GGA-PBE gives a niobium substitutional on titanium in rutile (TiO₂) (1-in-8 replacement) (remark: doubtful) a net spin moment of the cell of 0.336 μB and a largest spin moment on one atom of 0.055 μB.
DFT-LDA predicts that Ti2GeO6 [C2] (remark: doubtful: it includes the strain energy of another functional's geometry) has a formation energy of -2.77 eV per atom.
r²SCAN predicts that hexagonal diamond Sn [P63/mmc] (remark: doubtful) has a density of states within about 0.2 eV of the Fermi level of 0.022 states/eV per atom.
GGA-PBEsol gives neutral interstitial hydrogen in Al₄As₃P [No. 215] (32-atom supercell) (remark: doubtful: the moment doesn't fit the electron count, so bands are partly filled on this k-mesh) a net spin moment of the cell of 0.777 μB and a largest spin moment on one atom of 0.089 μB.
GGA-PBE predicts that TaW [No. 6] has a volume of 17.0 Å³ per atom.
GGA-PBE predicts that a neutral vacancy on the nitrogen sublattice (next to 3 Si) in Zr₃Si₃N₈ [No. 146] (28-atom supercell) has a net spin moment of the cell of 1 μB and a largest spin moment on one atom of 0.079 μB.
WC gives a neutral vacancy on the arsenic sublattice (site 1 of 5) in In₄GaAs₅ [No. 160] (30-atom supercell) (remark: doubtful: the moment doesn't fit the electron count, so bands are partly filled on this k-mesh) a net spin moment of the cell of 0.582 μB and a largest spin moment on one atom of 0.099 μB.
r²SCAN predicts that a neutral vacancy on the zirconium sublattice (site 2 of 3) in Zr₆CN₅ [No. 164] (36-atom cell, μ_i = μ_i(pure element)) has a formation energy of 3.23 eV.
TPSS predicts that PbMg₂IBr₅ [No. 6] has a hole mass (harmonic mean over directions) of 1.809 m_e.
GGA-PBEsol predicts that an In₃Al₂As₅(100) slab [No. 44] (4.2 Å thick) has an ionization potential of 5.35 eV.
GGA-PBE gives a strontium substitutional on barium in cubic BaSnO₃ (1-in-7 replacement) (remark: doubtful: it includes the strain energy of another functional's geometry) a substitution energy of 0.18 eV.
GGA-PBE gives HfZrSiGeO₈ [No. 119] a density of 5.981 g/cm³, a mean distance to the nearest neighbour of 1.774 Å, a lattice constant a of 6.702 Å, a lattice constant c of 6.161 Å, a mean distance from Si to its 4 nearest neighbours of 1.649 Å and a mean distance from Ge to its 4 nearest neighbours of 1.753 Å.
HSE predicts that a two-dimensional crystal of HfZr₃Se₄Te₄ has a theoretical band gap of 0.22 eV.
PET-MAD-S 1.6+D3(BJ) (machine-learned potential) predicts that a two-dimensional crystal of KYF₂I₂ [No. 160] (3-layer stack) has a cleavage energy of 0.65 J/m².
GGA-PBEsol predicts that a bromine substitutional on oxygen (4-fold site) in antiferrodistortive SrTiO₃ (16.7% Br substitution) has a lattice constant a of 6.677 Å, a lattice constant c of 7.176 Å, a mean distance from the doped site to its 2 nearest neighbours of 2.722 Å and a change in volume per atom of 35.01 %.
GGA-PBE gives B substituting for C in Hf2CSn MAX phase [P63/mmc] (1 in 8) (remark: doubtful) a density of states within about 0.4 eV of the Fermi level of 0.318 states/eV per atom.
PBE0+D3(BJ) predicts that KNaY4Cu2S8 [Amm2] has a theoretical band gap of 2.56 eV.
r²SCAN predicts that monoclinic KO₃Cl has a volume of 16.9 Å³ per atom. As measured, it has a volume of 17.05 Å³/atom (diffraction).
GGA-PBE gives a zinc substitutional on lithium in LiB₄Ge [No. 47] (1-in-4 replacement) a substitution energy of 1.13 eV.
r²SCAN predicts that MgZnCl4 [Pc] has a density of 2.401 g/cm³, a mean distance to the nearest neighbour of 2.284 Å, a lattice constant a of 6.199 Å, a lattice constant b of 6.527 Å, a lattice constant c of 10.04 Å and a β of the conventional cell of 128.0 °.
DFT-LDA predicts that the (0001) surface of Al2Cu [P-3m1] (6.2 Å film) (remark: doubtful) has a density of states within about 0.2 eV of the Fermi level of 0.401 states/eV per atom.
GGA-PBEsol predicts that a neutral silicon-on-cobalt antisite (site 2 of 2) in Co₃NiSi₈ [No. 65] (24-atom supercell) has a mean outward shift of the defect site's first shell of neighbours of 0.127 Å and a largest shift of a host atom of 0.129 Å.
PET-OMat-S (machine-learned potential) gives TaNbAsP [No. 44] a lowest optical phonon at the zone centre (negative if imaginary) of 150.9 cm⁻¹.
r²SCAN predicts that a KAg₂AsO₄(100) slab [No. 121] (11.8 Å thick) has an electron affinity of 4.47 eV.